wurtzite-derived Mg2PN3, Ni-on-P substitution (Ni_P), 1 of 6 replaced by HSE06 hybrid DFT => calculated largest spacing between adjacent energy levels near the Fermi level 2.707 eV, calculated energy separation between the highest filled and lowest empty states 1.281 eV, net magnetic moment of the simulation cell (spin only) 1 μ_B, largest on-site spin moment 0.710 μ_B [expt.: undoped Mg2PN3 (Cmc21): band gap 5.3 eV (powder, N K-edge X-ray emission and absorption spectroscopy)]
MnMgRb2F6 (P4/mmm), neutral Mn self-interstitial (Mn_i), 30 atoms per supercell, pure elements as reference by r2SCAN meta-GGA (remark: not the ground state) => formation enthalpy 6.54 eV
Sn2La9Mg (P4/mmm) by DFT (PBEsol) (remark: doubtful: the average over energy may be far from the value at the Fermi level itself, and can even change the other way) => average DOS within approximately ±0.4 eV of the Fermi level 1.236 states/eV per atom
Ba2TaRuO6 (Cmmm), Cl substituting for O (next to 2 Ru), 1 in 18 by DFT-LDA => average DOS within approximately ±0.4 eV of the Fermi level 0.273 states/eV per atom, spin polarization near the Fermi level -1.04 %, net magnetic moment of the simulation cell (spin only) 1.833 μ_B, largest on-site spin moment 0.679 μ_B
NbZrNO3 (P21), (100) surface, thickness t = 14.9 Å by HSE06 hybrid DFT => surface energy 1.25 J/m²
In3Pt2Y2 (C2/m), (110) surface, thickness t = 11.9 Å by r²SCAN+SOC => average DOS within approximately ±0.2 eV of the Fermi level 0.613 states/eV per atom
Au2TbSi2 (I4/mmm), neutral antisite Si on the Au sublattice (Si_Au), 25 atoms per supercell, pure elements as reference by SevenNet-0 (machine-learned potential) => formation enthalpy 1.15 eV
CuNi2Zr (I4/mmm), (100) surface, thickness t = 7.6 Å by DFT (PBEsol) => average DOS within approximately ±0.2 eV of the Fermi level 0.860 states/eV per atom
Mo2VCsO8 (P-3m1), (10-10) surface, thickness t = 9.8 Å by DFT-LDA (remark: doubtful: it includes the strain energy of another functional's geometry) => surface energy 1.13 J/m²
Sn3Ge3Se5Te (P1), neutral antisite Te on the Sn sublattice (Te_Sn) (next to 5 Se and 1 Te), 36 atoms per supercell, pure elements as reference by HSE06 hybrid DFT (remark: doubtful: it includes the strain energy of another functional's geometry) => formation enthalpy 1.71 eV
Ba2HgSbBi (Cmc21), (100) surface, thickness t = 7.4 Å by HISS => calculated band gap 1.29 eV
Ag2CaGeSi (I4mm), (100) surface, thickness t = 4.3 Å by HSE03 => calculated band gap 0.00 eV